## YBaNO (P4/mmm)
DFT-LDA results
formation energy from the elements: -2.28 eV atom⁻¹

## Al2GaB2As5 (R3m)
PBE0-1/3 results
theoretical VBM–CBM gap: 2.35 eV

## MgCaSrN6C6O6 (R3)
HISS results
compression modulus: 74 GPa

## FeCrV2 (C2)
DFT (PBEsol) results
average volume per atom: 11.6 Å^3/atom

## Zr2W2S7Se (P3m1)
rVV10 results
average volume per atom: 21.0 Å^3/atom

## SnAg5 (P2/m)
r2SCAN meta-GGA results
ρ_calc: 9.969 g cm⁻³
mean Sn–neighbor distance (12 nearest neighbors): 2.972 Å

## RuIr3 (Pm-3m)
r2SCAN meta-GGA results
formation energy from the elements: -0.03 eV atom⁻¹

## SrRuO3 (I4/mcm), +2% uniaxial strain along [001]
DFT (PBEsol) results
lowest ω_opt(Γ) (< 0 if imaginary): -52.48 cm-1

## RhLaAs (I4_1md), -0.75% equibiaxial strain in (001)
SOGGA results
average volume per atom: 21.0 Å^3/atom
measured: unstrained RhLaAs (I41md): volume 21.84 Å³/atom (diffraction)

## HgCaAsCl (R-3m)
PET-OMAD-S+D3(BJ) (machine-learned potential) results
compression modulus: 50 GPa

## Si7C (Amm2)
Tersoff (force field) results
remark: without LO-TO splitting
highest phonon wavenumber at q = 0 (without LO–TO splitting): 791 cm-1

## Cu2SiSe3 (Cmc2_1)
B3LYP results
shear modulus (VRH average): 29.09 GPa
E_VRH: 74.19 GPa
ν_VRH: 0.275
longitudinal wave velocity of the polycrystalline aggregate: 4.384 km/s
polycrystalline shear wave velocity: 2.442 km/s
ΘD (elastic): 287.9 K

## NbHfC (R3m)
SOGGA results
formation energy from the elements: -0.61 eV atom⁻¹

## AlNaTe2 (R-3m)
r2SCAN meta-GGA results
formation energy from the elements: -0.75 eV atom⁻¹

## Cs2Sb2STe3 (P1)
MS0 results
average volume per atom: 46.1 Å^3/atom

## TaLiSe2 (P-6m2)
SCAN results
formation energy from the elements: -0.99 eV atom⁻¹

## InNi2Au (I-4m2)
BEEF-vdW results
average volume per atom: 15.3 Å^3/atom

## AgAu2TeSe3I (Cm)
r2SCAN meta-GGA results
average volume per atom: 29.3 Å^3/atom

## BaLuCuSe3 (Cmcm)
PET-MAD-S 1.6 (machine-learned potential) results
average volume per atom: 25.1 Å^3/atom

## ScZn2 (P6/mmm), -3% biaxial strain in the (0001) plane
DFT (PBEsol) results
lowest ω_opt(Γ) (< 0 if imaginary): 113.5 cm-1

## GaBiO3 (Cm)
r2SCAN meta-GGA results
remark: without LO-TO splitting
highest phonon wavenumber at q = 0 (without LO–TO splitting): 651 cm-1

## VSe (P63/mmc), -2.4% biaxial strain in the (0001) plane, other dimensions held
HSE06 hybrid DFT results
remark: not the ground state
net spin moment: 1.50 μB/atom

## InV3 (Pm-3n), lattice parameters set to Ta3In values
HSE12s results
theoretical VBM–CBM gap: 0.00 eV
measured: unstrained InV3 (phase not stated): band gap 0 eV (a metal, no gap)

## Hg3MnSe4 (P-42m)
DFT (PBEsol) results
average volume per atom: 27.4 Å^3/atom

## AuCaSi3 (I4mm)
DFT (PBEsol) results
compression modulus: 96 GPa

## wolframite-type nickel(II) molybdate (P2/c), +2% equibiaxial strain in (010)
r2SCAN meta-GGA results
remark: not the ground state
average volume per atom: 10.7 Å^3/atom

## PdY2N2 (I4/mmm)
OFR2 results
theoretical VBM–CBM gap: 0.00 eV

## CdCaH2O2F2 (Pm)
r2SCAN meta-GGA results
average volume per atom: 11.8 Å^3/atom

## Ga3ZrHf2 (Cmmm), +0.75% equibiaxial strain in (001)
HISS results
average volume per atom: 18.4 Å^3/atom

## AlTa5 (Cmmm)
DFT (PBEsol) results
DOS within ~0.2 eV of EF: 0.924 states/eV per atom
shear modulus (VRH average): 63.10 GPa
E_VRH: 170.6 GPa
isotropically averaged Drude plasma energy: 4.524 eV
direction-averaged ρλ: 9.734 10⁻¹⁶ Ω m²
ν_VRH: 0.352

## lanthanum orthotantalate (I4_1/amd)
PET-OMat-S (machine-learned potential) results
average volume per atom: 16.8 Å^3/atom
measured: LaTaO4 (Cmc21): volume 13.72 Å³/atom (diffraction)

## ScTi5 (P-62m)
TM results
DOS within ~0.2 eV of EF: 0.957 states/eV per atom